Relaxed structures from a DFT study of Si on Be's site in BeO (P63mc)

They can include metastable forms and reference structures, such as a clean host or a free molecule. Learned potentials proposed many of the starting structures, and made any amorphous part.

A periodic cell (Be51O52Si, charge -2), relaxed in r2SCAN with forces of up to 0.25 eV/Å left:
104
Lattice="6.7271 6.991 0 -2.6908 9.3213 0 4.0363 2.3303 8.741" pbc="T T T"
Be 5.695 6.422 0.115
Be -1.55 8.667 0.073
Si 0.13 1.297 0.205
O 4.017 3.861 1.645
O 0.003 6.192 1.645
O 1.351 8.534 1.649
O 4.046 8.532 1.647
O 2.697 10.865 1.649
O 5.384 10.868 1.635
O 1.34 3.875 1.652
O 2.695 6.213 1.656
O 5.356 6.183 1.736
O -1.306 8.487 1.748
O -0.013 10.84 1.653
O 4.019 13.202 1.657
Be 2.666 3.083 2.164
Be 1.343 5.42 2.152
Be 4.021 5.412 2.175
Be 0.017 7.73 2.185
Be 2.692 7.763 2.167
O 6.694 8.476 2.206
Be 1.344 10.081 2.169
Be 4.057 10.086 2.17
Be 6.725 10.07 2.187
Be 2.678 12.424 2.171
Be 5.383 12.416 2.159
Be 4.041 14.751 2.219
Be 5.328 7.712 2.327
Be -1.323 10.027 2.318
O 2.68 3.091 3.829
O 1.337 5.436 3.802
O 4.014 5.414 3.834
O 0.015 7.74 3.846
O 2.678 7.775 3.815
O 1.353 10.085 3.815
O 4.042 10.087 3.824
O 2.685 12.421 3.821
O 5.377 12.427 3.813
O 4.042 14.759 3.846
O 5.291 7.727 3.944
O 8.137 7.719 3.939
O 6.716 10.157 3.894
Be 2.665 6.218 4.332
Be 6.716 8.544 4.321
Be 2.695 10.853 4.341
Be 4.048 13.21 4.338
Be 1.329 3.897 4.361
Be 4.022 3.877 4.363
Be 5.372 6.193 4.388
Be 1.341 8.531 4.367
Be 4.005 8.538 4.416
Be 0.018 10.862 4.394
Be 5.375 10.881 4.384
Be 6.728 13.192 4.361
Be 5.403 15.511 4.412
O 2.635 6.239 5.931
O 4.073 13.223 5.946
O 4.042 3.894 6.003
O 5.428 6.216 5.976
O 1.332 8.538 5.998
O 4.013 8.544 6.045
O 6.73 8.56 6.016
O 9.432 8.553 6.008
O 2.683 10.845 5.954
O 5.359 10.885 6.027
O 8.053 10.904 5.983
O 6.72 13.201 6.007
O 5.395 15.527 6.038
Be 2.743 12.414 6.442
Be 2.662 3.125 6.504
Be 4.026 5.521 6.493
Be 1.34 10.088 6.538
Be 6.717 10.101 6.55
Be 8.074 12.441 6.534
Be 4.039 14.76 6.544
Be 2.679 7.763 6.577
Be 5.388 7.767 6.578
Be 8.078 7.784 6.594
Be 4.014 10.101 6.601
Be 5.381 12.432 6.556
Be 6.725 14.757 6.559
O 3.991 5.938 7.928
O 3 12.303 7.962
O 9.228 10.101 8.068
O 8.057 17.022 8.144
O 6.721 5.431 8.182
O 8.04 7.742 8.199
O 5.429 7.829 8.215
O 2.622 7.852 8.215
O 4.056 10.073 8.213
O 6.706 10.125 8.201
O 5.435 12.441 8.206
O 8.071 12.459 8.187
O 6.71 14.754 8.205
Be 5.316 6.185 8.694
Be 6.761 8.55 8.72
Be 4.039 8.56 8.715
Be 5.353 10.863 8.721
Be 8.038 10.903 8.707
Be 4.061 13.211 8.698
Be 6.741 13.214 8.73
Be 9.434 13.26 8.686
Be 5.36 15.563 8.714
Be 8.039 15.552 8.732

A periodic cell (Be111O112Si, charge -2), relaxed in r2SCAN with forces of up to 0.11 eV/Å left:
224
Lattice="-1.3454 11.6517 -4.3705 -9.4179 6.991 4.3705 9.4179 -2.3303 8.741" pbc="T T T"
O -1.344 8.54 -2.708
O -4.031 13.2 -2.703
O 0.047 10.819 -2.602
O -2.704 10.852 -2.624
Be -1.335 10.091 -2.127
Be -2.739 12.38 -2.031
O -0.058 3.638 -0.814
O -1.418 5.559 -0.525
O -2.709 7.805 -0.528
O 0.004 7.79 -0.524
O -4.055 10.09 -0.515
O -1.345 10.099 -0.479
O 1.371 10.082 -0.496
O -5.395 12.431 -0.528
O -6.71 14.742 -0.531
O -2.77 12.388 -0.4
Be -1.344 3.957 -0.047
Be 0.004 6.221 -0.011
Be -2.723 6.261 0.011
Be -1.346 8.545 0.017
Be 1.36 8.539 0.015
Be -4.048 8.555 0.006
Be -5.383 10.881 0
Be -6.732 13.204 0.006
Be -4.066 13.209 0.049
Be -8.064 15.539 0.005
Be -2.712 10.851 0.055
Be 0.021 10.851 0.053
Be -9.617 17.992 0.09
Si 0.161 1.3 0.204
O -1.344 3.891 1.647
O -6.678 8.577 1.571
O -8.025 10.899 1.573
O -5.364 10.89 1.65
O -4.034 3.889 1.656
O 1.34 3.891 1.671
O -5.386 6.222 1.656
O -2.703 6.227 1.666
O 0.001 6.218 1.657
O 2.704 6.225 1.668
O -1.341 8.539 1.669
O 1.351 8.542 1.668
O -4.027 8.55 1.658
O 4.038 8.562 1.655
O -2.688 10.861 1.695
O 0.003 10.861 1.693
O 2.685 10.884 1.661
O -9.42 13.201 1.655
O -6.72 13.209 1.653
O -4.049 13.221 1.687
O -1.347 13.207 1.662
O -8.059 15.512 1.668
O -5.378 15.54 1.654
O -0.035 1.507 2.195
Be -2.675 3.106 2.184
Be -0.001 3.102 2.212
Be 2.668 3.094 2.182
Be -4.042 5.443 2.196
Be -1.346 5.438 2.179
Be 1.35 5.435 2.179
Be 4.04 5.438 2.191
Be -5.375 7.775 2.19
Be -2.69 7.771 2.197
Be 0.006 7.762 2.191
Be 2.705 7.773 2.199
Be -6.724 10.11 2.158
Be -4.039 10.1 2.202
Be -1.344 10.091 2.21
Be 1.352 10.095 2.203
Be 4.038 10.111 2.191
Be -8.072 12.421 2.214
Be -5.387 12.434 2.203
Be -2.69 12.434 2.189
Be -0.003 12.434 2.188
Be -9.415 14.756 2.192
Be -6.719 14.751 2.195
Be -4.041 14.769 2.205
Be -8.046 17.058 2.209
Be 1.368 0.716 2.327
O -7.723 7.62 3.593
O 4.047 0.775 3.845
O -2.682 3.105 3.848
O 2.684 3.099 3.848
O 5.376 3.107 3.831
O -6.67 5.375 3.844
O -4.016 5.433 3.842
O -1.343 5.449 3.839
O 1.351 5.45 3.841
O 4.027 5.422 3.836
O 5.324 7.731 3.824
O -5.302 7.773 3.841
O -2.669 7.775 3.845
O 0.004 7.772 3.842
O 2.681 7.774 3.843
O -6.715 10.108 3.807
O -4.033 10.105 3.847
O 1.338 10.102 3.848
O 3.995 10.116 3.838
O -5.37 12.436 3.848
O -2.689 12.432 3.841
O 0.001 12.432 3.84
O -6.705 14.775 3.848
O -4.034 14.767 3.846
O -0.001 3.171 3.919
O -1.344 10.1 3.854
O -8.023 12.507 3.852
O 1.408 0.739 3.956
Be -0.008 1.557 4.325
Be -6.684 8.55 4.334
Be -8.15 10.814 4.346
Be 4.045 -0.778 4.382
Be 2.713 1.552 4.41
Be 5.381 1.558 4.365
Be -4.032 3.883 4.371
Be -1.345 3.9 4.394
Be 1.346 3.899 4.39
Be 4.03 3.884 4.366
Be -5.395 6.2 4.365
Be -2.686 6.218 4.368
Be 0.005 6.216 4.367
Be 2.697 6.221 4.363
Be 5.383 6.244 4.358
Be -4.014 8.549 4.377
Be -1.336 8.548 4.375
Be 1.352 8.548 4.371
Be 4.07 8.542 4.358
Be -5.396 10.881 4.368
Be -2.696 10.882 4.374
Be -0.001 10.882 4.374
Be 2.682 10.883 4.375
Be -6.715 13.221 4.385
Be -4.032 13.211 4.382
Be -1.346 13.205 4.368
Be -5.373 15.546 4.384
Be 7.083 8.766 4.507
O 6.701 -0.749 5.975
O 5.365 1.567 6.016
O -1.356 3.896 6.043
O 1.355 3.893 6.04
O 4.032 3.888 6.017
O 6.712 3.898 6.014
O -5.369 6.208 6.032
O -2.685 6.218 6.019
O 0.002 6.219 6.018
O 2.693 6.221 6.016
O 5.375 6.212 6.021
O -6.735 8.52 6.037
O -4.034 8.548 6.025
O -1.342 8.548 6.019
O 1.345 8.551 6.016
O 4.038 8.553 6.02
O -5.393 10.869 6.022
O -2.696 10.873 6.02
O 0 10.875 6.018
O 2.689 10.88 6.022
O -4.032 13.203 6.022
O -1.346 13.187 6.006
O 1.346 13.198 6.023
O -2.685 15.535 5.996
O 2.699 1.563 6.05
Be 6.723 0.795 6.535
Be -0.002 3.106 6.547
Be 4.041 5.439 6.544
Be -2.694 7.771 6.545
Be 0.003 7.772 6.55
Be 2.701 7.779 6.537
Be -1.348 10.107 6.549
Be -1.344 14.748 6.54
Be 4.038 0.785 6.57
Be 2.697 3.114 6.565
Be 5.378 3.119 6.555
Be 8.064 3.112 6.568
Be -4.034 5.439 6.553
Be -1.342 5.445 6.561
Be 1.349 5.445 6.554
Be 6.722 5.447 6.556
Be -5.383 7.76 6.556
Be 5.376 7.758 6.553
Be -4.046 10.1 6.553
Be 1.347 10.106 6.553
Be 4.035 10.101 6.556
Be -2.694 12.431 6.559
Be 0.001 12.43 6.563
Be 2.693 12.433 6.564
Be -4.024 14.771 6.602
O 7.878 -1.55 8.076
O 4.03 0.787 8.216
O 6.707 0.813 8.192
O -0.004 3.104 8.192
O 2.694 3.109 8.203
O 5.361 3.126 8.209
O -4.03 5.442 8.202
O -1.342 5.45 8.204
O 1.348 5.446 8.195
O 4.039 5.435 8.19
O -2.701 7.774 8.175
O -0.001 7.778 8.187
O 2.699 7.779 8.171
O -1.349 10.111 8.186
O 1.343 10.106 8.191
O -2.697 12.415 8.204
O 0.007 12.407 8.211
O -1.334 14.667 8.154
Be 6.691 -0.748 8.727
Be 5.38 1.572 8.743
Be -1.341 3.886 8.74
Be 1.343 3.874 8.719
Be 4.024 3.892 8.75
Be -2.697 6.229 8.722
Be 0.005 6.23 8.739
Be 2.709 6.231 8.702
Be -1.365 8.561 8.703
Be 1.36 8.556 8.71
Be -2.697 10.88 8.739
Be 0.001 10.872 8.745
Be -1.345 13.189 8.736
Be 2.689 1.561 8.751
O 1.344 3.854 10.33
O -1.41 8.577 10.3
O 0.013 6.236 10.38
Be 1.412 5.426 10.814
Be -1.37 5.456 10.874
Be -0.013 7.865 10.856
Be 2.679 3.109 10.97
